dolomite-type MgCd(CO3)2: theory against experiment

### Volume
| source | value | notes |
|---|---|---|
| HSE06 | 10.39 Å³/atom | calculated |
| SevenNet-0 (machine-learned potential) | 10.71 Å³/atom | calculated |
| PBE+D3 | 10.77 Å³/atom | calculated |
| MACE-MPA-0+D3(BJ) (machine-learned potential) | 10.54 Å³/atom | calculated |
| WC | 10.34 Å³/atom | calculated |
| PET-MAD-S 1.6 (machine-learned potential) | 10.29 Å³/atom | calculated |
| r²SCAN | 10.3 Å³/atom | calculated |
| LDA | 9.884 Å³/atom | calculated |
| PBE | 10.74 Å³/atom | calculated |
| OFR2 | 10.26 Å³/atom | calculated |
| BLYP | 11.01 Å³/atom | calculated |
| PBEsol | 10.3 Å³/atom | calculated |
| MACE-MPA-0 (machine-learned potential) | 10.74 Å³/atom | calculated |
| HSEsol | 10.11 Å³/atom | calculated |
| measured | 10.30 Å³/atom | diffraction |

### Lattice constant c
| source | value | notes |
|---|---|---|
| PBE | 15.85 Å | calculated |
| PBEsol | 15.47 Å | calculated |
| r²SCAN | 15.54 Å | calculated |
| measured | 15.641 Å | dolomite type |

### Lattice constant a
| source | value | notes |
|---|---|---|
| r²SCAN | 4.795 Å | calculated |
| PBE | 4.846 Å | calculated |
| PBEsol | 4.802 Å | calculated |
| measured | 4.782 Å | powder XRD |
| measured | 4.779 Å | 295 K, powder XRD |
| measured | 4.777 Å | dolomite type |